When cubic perovskite MoO3Pb (under 6 GPa) is calculated with PBE, the lowest q = 0 optical phonon frequency ν_opt (minus sign if imaginary) is 74.28 1/cm.

When B2CGePb [#46] (under 9 GPa) is calculated with PBEsol, the density of states N(E) averaged over approximately EF ± 0.2 eV is 0.152 states/eV per atom.

When B7InN8 [#38] is calculated with rev-vdW-DF2, the computed smallest direct gap is 0.918 eV.

We ran PBE on AgAlLi2 [#225] and found that its K0 is 44 GPa.

We ran Vashishta (force field) on wurtzite carborundum (+0.75% (0001) biaxial strain) and found that its lowest q = 0 optical phonon frequency ν_opt (minus sign if imaginary) is 265.4 1/cm.

We ran PBE+U on FeNa4O3 [#9] and found that its a is 11.13 angstrom, its b is 5.868 angstrom, its unit cell dimension c is 8.258 angstrom and its ∠(a, c) of the conventional cell is 113.4 deg. As measured, it has a = 10.967, b = 5.82, c = 8.224 Å (diffraction, on the paper's own axes).

When manganese monoselenide [#129] (in the unit cell of FeSe) is calculated with rev-vdW-DF2, the mean nearest-neighbour distance is 2.374 angstrom and the avg. NN distance at the Mn site (8 neighbors) is 2.475 angstrom.

We ran PET-OMat-S (machine-learned potential) on Co2LiO2S2 [#8] (+0.8% (001) biaxial strain) and found that its strain-induced change in total energy is 0.774 meV per atom and its mean in-plane stress σ∥ (positive = tensile) is 1.230 GPa.

When ReS3SeW [#156] is calculated with PBE+D3(BJ), the mass per unit volume is 8.482 g cm⁻³, the mean nearest-neighbour distance is 2.420 angstrom, the a is 3.175 angstrom, the unit cell dimension c is 24.45 angstrom and the avg. NN distance at the W site (6 neighbors) is 2.439 angstrom.

We ran r2SCAN on As2FeO6Ru [#160] and found that its density of states N(E) averaged over approximately EF ± 0.2 eV is 0.584 states/eV per atom, its spin polarization near EF is 26.65 % and its largest single-site spin moment (m_max) is 3.941 Bohr magnetons.

We ran LDA on GaSe [P-6m2] and found that its heat of formation is -0.57 eV atom⁻¹. Measurements on GaSe (P-6m2) find a formation enthalpy of -159 kJ/mol (298 K).

When ferroelectric orthorhombic zirconium(IV) oxide (-1% (100) biaxial strain) is calculated with mBJ, the me* is 1.32 mₑ.